DFT results

At the GFN1-xTB (tight binding) level, ordered In0.5Ga0.5As (P3m1) (+1.6% equibiaxial strain in (0001), other strain components zero) shows a lowest zone-center optical phonon frequency (negative if imaginary) of 19.82 cm^-1.

At the DFT (LDA) level, ordered K0.5Na0.5H (P4/mmm) (+4.5% shear, axes [110] and [001]) (remark: doubtful) shows a lowest zone-center optical phonon frequency (negative if imaginary) of -34.03 cm^-1.

According to DFT (LDA), PtInGa (F-43m) has a lowest zone-center optical phonon frequency (negative if imaginary) of 143.9 cm^-1.

According to DFT-PBEsol, moissanite-6H (SiC) (initial symmetry P63mc, configuration 2) has a lowest zone-center optical phonon frequency (negative if imaginary) of 139.5 cm^-1, a mean clamped-ion dielectric constant of 7.167, a polarization-averaged long-wavelength refractive index of 2.677 and a refractive index difference ne − no of 0.048. Experimentally, it has an electronic permittivity of 6.7 (6H, 300 K), a refractive index of 2.6 (6H, visible range) and a size of the birefringence of 0.043 (6-layer polytype, at 589 nm, Thibault's sodium-light value).

According to DFT-PBE, ordered In0.5Ga0.5P0.5Sb0.5 (Pmm2) ((001) plane strained biaxially by -2.4%) has a lowest zone-center optical phonon frequency (negative if imaginary) of 48.08 cm^-1.

According to DFT-PBEsol, scheelite-type LuVO4 (I41/a) has a lowest zone-center optical phonon frequency (negative if imaginary) of 112.5 cm^-1, a mean clamped-ion dielectric constant of 5.359, a polarization-averaged long-wavelength refractive index of 2.315 and a refractive index difference ne − no of -0.123.

According to DFT-PBE, ordered In0.5Al0.5P0.5As0.5 (P3m1) (+1.5% strain applied along the [11-20] axis) has a lowest zone-center optical phonon frequency (negative if imaginary) of 67.29 cm^-1.

At the CHGNet 0.3.0+D3(BJ) (machine-learned potential) level, cubic CsPbBr3 (+1.5% shear, axes [110] and [001]) shows a lowest zone-center optical phonon frequency (negative if imaginary) of -25.64 cm^-1.